DFT results

We ran PET-MAD-S 1.6 (machine-learned potential) on rhombohedral La<sub>2</sub>Zr<sub>3</sub>Zn<sub>2</sub> (R3m, No. 160) and found that its bulk modulus is 55 GPa.
When Pt2B (Pnnm) is calculated with r2SCAN, the density of states within about 0.4 eV of the Fermi level is 0.270 states/eV per atom and the highest zone-centre vibration of the computed cell is 585.1 cm⁻¹.
We ran HSE06 on monoclinic Hg<sub>2</sub>MgZn<sub>3</sub>S<sub>6</sub> (Cm, No. 8) (+6.75% shear, axes [001] and [010]) and found that its mean distance to the nearest neighbour is 2.395 Å, its shortest distance from S to its first shell of neighbours is 2.345 Å and its longest distance from S to its first shell of neighbours is 2.542 Å.
When Ga2S5 (C2/m) is calculated with HSE06+D3(BJ), the bulk modulus is 27 GPa.
We ran r2SCAN on trigonal Al<sub>2</sub>BAs<sub>3</sub> (P3m1, No. 156) (+3% equibiaxial strain in (0001)) and found that its calculated smallest direct gap is 0.460 eV.
We ran r2SCAN on MgZnGe (F-43m) and found that its density of states within about 0.2 eV of the Fermi level is 0.146 states/eV per atom, its Drude plasma energy (mean over directions) is 3.689 eV and its resistivity times mean free path, ρλ (mean over directions) is 30.35 10⁻¹⁶ Ω m².
When monoclinic Ga<sub>5</sub>P<sub>4</sub>Sb (Cm, No. 8) is calculated with RS-DDH, the calculated smallest direct gap is 1.416 eV.
We ran PBEsol on tetragonal ZrWFe<sub>2</sub> (P4/mmm, No. 123) and found that its bulk modulus is 210 GPa.
When orthorhombic Al4Cu2AgIr (Cmm2, No. 35) (lattice parameters set to IrCoCu2Al4 values) is calculated with r2SCAN, the mean distance to the nearest neighbour is 2.502 Å and the mean distance from the Ag site to its 14 nearest neighbours is 2.738 Å.
We ran PBEsol on half-Heusler TaIrGe (+1.6% equibiaxial strain in (110)) and found that its volume is 17.9 Å³/atom.
When rhombohedral CaSc<sub>2</sub>TiO<sub>6</sub> (R-3, No. 148) is calculated with r2SCAN, the formation energy is -3.56 eV/atom.
We ran PBEsol on orthorhombic Ge<sub>4</sub>Se<sub>3</sub>Te (Cmmm, No. 65) and found that its bulk modulus is 63 GPa. In experiments on Ge4Se3Te (alloy, P63mc), the bulk modulus is 20 GPa (synchrotron powder XRD in a diamond anvil cell).
We ran PET-MAD-S 1.6 (machine-learned potential) on orthorhombic Al<sub>5</sub>Ga (Cmmm, No. 65) and found that its volume is 16.0 Å³/atom.
When orthorhombic Zr<sub>6</sub>Cr<sub>3</sub>Ir<sub>2</sub>Pt (Cmmm, No. 65) is calculated with PBEsol, the net magnetic moment is 0.18 μB/atom.
When Ti3Mo5 (Fmmm) is calculated with r2SCAN, the density is 8.243 g/cm³, the mean distance to the nearest neighbour is 2.684 Å, the lattice constant a is 6.302 Å, the lattice constant b is 8.692 Å, the lattice constant c is 9.170 Å and the mean distance from the Ti site to its 8 nearest neighbours is 2.733 Å.
We ran r2SCAN+SOC on tetragonal Pt<sub>2</sub>Cu<sub>5</sub>Ni (I4/mmm, No. 139) (+2% biaxial strain in (100), no Poisson relaxation) and found that its calculated band gap is 0.00 eV.